Simulation summary

* orthorhombic Zr₂RuSi₂ (zirconium ruthenium silicide) in Immm, +1% [001] uniaxial strain: PET-OMat-S (machine-learned potential) (remark: without LO-TO splitting) highest phonon wavenumber at q = 0 (without LO–TO splitting) 425 1/cm
* tetragonal MgHgTe₂ (magnesium mercury telluride) in P-4m2, (001)-plane biaxial strain: +0.5%: vdW-DF3-opt1 (remark: without LO-TO splitting) highest phonon wavenumber at q = 0 (without LO–TO splitting) 245 1/cm
* monoclinic YScGe₂O₇ in C2, (001)-plane biaxial strain: -2.4%: DFT-HSE06 (remark: without LO-TO splitting) highest phonon wavenumber at q = 0 (without LO–TO splitting) 964 1/cm
* Zr4Se3S5 in Cm, on the lattice of Nb4Se3S5: rVV10 (remark: without LO-TO splitting) highest phonon wavenumber at q = 0 (without LO–TO splitting) 351 1/cm
* columbite titanium dioxide, -1.5% (001) biaxial strain, out-of-plane dimension fixed: DFT-PBEsol (remark: without LO-TO splitting) highest phonon wavenumber at q = 0 (without LO–TO splitting) 837 1/cm [measured: unstrained TiO2 (rutile, P42/mnm): highest zone-centre phonon 826 cm⁻¹ (Raman)]
* Ba5In in P4/mmm, +1.2% biaxial strain in the (100) plane: DFT-PBEsol (remark: without LO-TO splitting) highest phonon wavenumber at q = 0 (without LO–TO splitting) 85 1/cm
* MgCdGe2As4 in I-4, at 1 GPa: PET-OMat-S (machine-learned potential) (remark: without LO-TO splitting) highest phonon wavenumber at q = 0 (without LO–TO splitting) 287 1/cm
* monoclinic MgGeP₂O₈ in C2/m, +2% [001] uniaxial strain: DFT-PBEsol (remark: without LO-TO splitting) highest phonon wavenumber at q = 0 (without LO–TO splitting) 1216 1/cm
* trigonal Al₄N₃P in P3m1, pressure: 9 GPa: MACE-MPA-0 (machine-learned potential) (remark: without LO-TO splitting) highest phonon wavenumber at q = 0 (without LO–TO splitting) 778 1/cm
* tetragonal bismuth oxyselenide in I4/mmm, pressure: 10 GPa: DFT-r2SCAN (remark: without LO-TO splitting) highest phonon wavenumber at q = 0 (without LO–TO splitting) 485 1/cm
* tetragonal KCaSb (potassium calcium antimonide) in P4/nmm: PET-OMat-S (machine-learned potential) (remark: without LO-TO splitting) highest phonon wavenumber at q = 0 (without LO–TO splitting) 194 1/cm
* hexagonal CsPbCO₃F in P-6m2, (0001)-plane biaxial strain: +1%: DFT-PBEsol (remark: without LO-TO splitting) highest phonon wavenumber at q = 0 (without LO–TO splitting) 1406 1/cm [measured: unstrained CsPbCO3F (P-6m2): highest zone-centre phonon 1407 cm⁻¹ (vibrational spectroscopy)]
* tetragonal KHSe in I4mm: vdW-DF2 (remark: without LO-TO splitting) highest phonon wavenumber at q = 0 (without LO–TO splitting) 2269 1/cm
* rhombohedral In₃Al₂As₅ (indium aluminum arsenide) in R3m: DFT-r2SCAN (remark: without LO-TO splitting) highest phonon wavenumber at q = 0 (without LO–TO splitting) 367 1/cm
* orthorhombic cadmium orthosilicate in Fddd: DFT-PBEsol (remark: without LO-TO splitting) highest phonon wavenumber at q = 0 (without LO–TO splitting) 911 1/cm
* tetragonal intermetallic Ti₂V₂Au in I4/mmm: DFT-PBEsol (remark: without LO-TO splitting) highest phonon wavenumber at q = 0 (without LO–TO splitting) 297 1/cm
* cubic Sr₄Ga₆O₁₂Te in I-43m, cell parameters taken from Sr₄Al₆O₁₂Te: DFT-PBEsol (remark: without LO-TO splitting) highest phonon wavenumber at q = 0 (without LO–TO splitting) 845 1/cm
* Zr3Ti3Ge2Sb in P-62m: MACE-MPA-0 (machine-learned potential) (remark: without LO-TO splitting) highest phonon wavenumber at q = 0 (without LO–TO splitting) 272 1/cm
* trigonal nickel diselenide in P-3m1: r2SCAN+rVV10 (remark: without LO-TO splitting) highest phonon wavenumber at q = 0 (without LO–TO splitting) 276 1/cm
* cubic YGaF₆ (yttrium gallium fluoride) in Fm-3m: r2SCAN+D3(BJ)-ATM (remark: without LO-TO splitting) highest phonon wavenumber at q = 0 (without LO–TO splitting) 658 1/cm
* AlN in F-43m, +1.2% shear strain between [001] and [110]: PET-OMAD-S (machine-learned potential) (remark: without LO-TO splitting) highest phonon wavenumber at q = 0 (without LO–TO splitting) 650 1/cm [measured: AlN (F-43m): highest zone-centre phonon 646 cm⁻¹ (film, infrared spectroscopic ellipsometry)]
* cubic intermetallic Ir₂SnPb₃ in Pn-3m: DFT-r2SCAN (remark: doubtful: the k-mesh, or the interpolation on it, may be too coarse; without LO-TO splitting) highest phonon wavenumber at q = 0 (without LO–TO splitting) 139 1/cm
* monoclinic Na₂HgSiS₃Se in Cm, cell parameters taken from Ag₂HgSiS₃Se: DFT-r2SCAN (remark: doubtful: a control may not isolate what it is meant to, or may not be quite as described; without LO-TO splitting) highest phonon wavenumber at q = 0 (without LO–TO splitting) 547 1/cm
* orthorhombic GaAl₄PAs₄ in Imm2: DFT-PBEsol (remark: without LO-TO splitting) highest phonon wavenumber at q = 0 (without LO–TO splitting) 423 1/cm
* orthorhombic CaGe (calcium germanide) in Cmcm, (001)-plane biaxial strain: +1.5%: DFT-PBEsol (remark: without LO-TO splitting) highest phonon wavenumber at q = 0 (without LO–TO splitting) 218 1/cm
* trigonal CaScCu₂Si₂ (calcium scandium copper silicide) in P-3m1: DFT-HSE06 (remark: without LO-TO splitting) highest phonon wavenumber at q = 0 (without LO–TO splitting) 329 1/cm
* orthorhombic Ag₂GeTe₂S in Cmc2₁, pressure: 1 GPa: DFT-PBEsol (remark: without LO-TO splitting) highest phonon wavenumber at q = 0 (without LO–TO splitting) 315 1/cm
* monoclinic GaAl₃N₃As in Cm: DFT-PBEsol (remark: without LO-TO splitting) highest phonon wavenumber at q = 0 (without LO–TO splitting) 636 1/cm
* orthorhombic IrWO₅ (iridium tungsten oxide) in Amm2: DFT-PBEsol (remark: without LO-TO splitting) highest phonon wavenumber at q = 0 (without LO–TO splitting) 943 1/cm
* Nb8AsP7 in Cmm2: SevenNet-0 (machine-learned potential) (remark: without LO-TO splitting) highest phonon wavenumber at q = 0 (without LO–TO splitting) 329 1/cm
* PbReF6 in R-3: DFT-PBEsol (remark: without LO-TO splitting) highest phonon wavenumber at q = 0 (without LO–TO splitting) 613 1/cm
* Zr2TaNbO8F2 in P2, +0.75% biaxial strain in the (001) plane: DFT-PBEsol (remark: without LO-TO splitting) highest phonon wavenumber at q = 0 (without LO–TO splitting) 894 1/cm